Q: What does PBE+D3 give for GaAl₄BN₆ in Cm, #8 (P = 3 GPa)?
A: The calculated band gap is 3.55 eV.

Task: estimate the r²SCAN result for Ge3C in C2/m (+1% biaxial strain in the (010) plane).
Answer: lattice constant a 7.392 Å, lattice constant b 7.315 Å, lattice constant c 6.200 Å, density 5.585 g/cm³, mean distance to the nearest neighbour 1.947 Å and shortest distance from Ge to its first shell of neighbours 2.040 Å

Q: What does LDA give for LiCaAlF₆ (lithium calcium aluminum fluoride) in P3̄1c, #163?
A: The mean electron effective mass is 0.57 electron masses.

Q: What does PBEsol give for K2PO3F in Pnma (+1.2% uniaxial strain along [100])?
A: The volume is 16.3 Å³ per atom.
As measured, unstrained K2PO3F (Pnma) has a volume of 16.29 Å³/atom (diffraction).

Q: What does WC give for TiFeCoCu in P4mm, #99?
A: The calculated band gap is 0.00 eV.

Q: What does LDA give for a sheet of W2S3Se (remark: doubtful)?
A: The electron affinity is 4.27 eV.

Q: What does PBE0 give for BaK₂S₂ in P3̄m1, #164?
A: The calculated smallest direct gap is 4.600 eV.

Q: What does HSE06@PBE give for SnGeTe2 in R-3m?
A: The calculated smallest direct gap is 0.410 eV.

Q: What does PBEsol give for Al4Sb3P in P-43m (+1% uniaxial strain along [111])?
A: The hole mass (harmonic mean over directions) is 0.189 m_e, the energy relative to the unstrained cell is 0.805 meV/atom and the uniaxial stress, positive in tension is 0.994 GPa.

Q: What does EAM (force field) give for CoFe in R-3m?
A: The volume is 11.3 Å³ per atom.
In experiments on CoFe (Pm-3m), the volume is 11.66 Å³/atom (diffraction).

Task: estimate the PBE result for Na₄TeO₅ in P1̄, #2 (P = 8 GPa).
Answer: lattice constant a 5.586 Å, lattice constant b 5.564 Å, lattice constant c 8.374 Å, density 4.326 g/cm³, mean distance to the nearest neighbour 2.072 Å and shortest distance from O to its first shell of neighbours 1.908 Å
When Na4TeO5 (P-1) is measured, a = 5.563, b = 5.714, c = 8.462 Å (on the paper's own axes).

Q: What does r²SCAN give for AlBAsSb in R3m, #160 (under biaxial strain of +1.5% in the (0001) plane)?
A: The lattice constant a is 3.928 Å, the lattice constant c is 19.54 Å, the density is 4.473 g/cm³, the mean distance to the nearest neighbour is 2.339 Å, the shortest distance from B to its first shell of neighbours is 2.276 Å and the longest distance from B to its first shell of neighbours is 2.351 Å.

Task: estimate the SevenNet-0 (machine-learned potential) result for MgZnGe2O6 in R3 (on the lattice of MgZnSn2O6).
Answer: elastic constant C44 24.77 GPa, Poisson's ratio (Hill average) 0.246, longitudinal speed of sound in a polycrystal 4.932 km/s, transverse speed of sound in a polycrystal 2.864 km/s and elastic Debye temperature 415.3 K

Q: What does PBEsol give for IrCu in P6̄m2, #187?
A: The density of states within about 0.2 eV of the Fermi level is 1.188 states/eV per atom and the mean Fermi velocity is 3.035 10⁵ m/s.

Q: What does PBEsol give for ordered InP₀.₂₅Sb₀.₇₅ in Cm, #8?
A: The lattice constant a is 14.90 Å, the lattice constant b is 4.493 Å, the lattice constant c is 7.791 Å, the density is 5.531 g/cm³, the mean distance to the nearest neighbour is 2.685 Å and the β of the conventional cell is 100.1 °.

Q: What does PBEsol give for MnFePtCo in Pmmm, #47 (remark: doubtful: it includes the strain energy of another functional's geometry)?
A: The formation energy is -0.04 eV per atom.

Q: What does PBEsol give for VAsBr in Cmmm, #65 (P = 4 GPa)?
A: The density of states within about 0.4 eV of the Fermi level is 0.597 states/eV per atom and the largest spin moment on one atom is 1.387 μB.

Q: What does PBE+D3(BJ) give for Hf₂ZrSSe₅ in P3m1, #156 (under biaxial strain of +1.5% in the (0001) plane)?
A: The volume is 24.4 Å³ per atom.

Task: estimate the PBE+D3 result for P₄O₃S₃ in C2, #5.
Answer: formation energy -0.77 eV per atom

Q: What does r²SCAN give for NaGaTe₂ in I4̄2d, #122?
A: The calculated smallest direct gap is 1.965 eV.

Q: What does PBE give for Eu₂HgIn in Fm3̄m, #225?
A: The net magnetic moment is 3.48 μB per atom.

Q: What does PBEsol give for SnSiO4 in Cc (remark: doubtful)?
A: The hole mass (harmonic mean over directions) is 3.897 m_e.

Task: estimate the PBE+D3(BJ) result for ReSSe in P6̄m2, #187.
Answer: bulk modulus 36 GPa

Task: estimate the SevenNet-0+D3(BJ) (machine-learned potential) result for LaAgSTe in P2₁/c, #14.
Answer: volume 24.3 Å³ per atom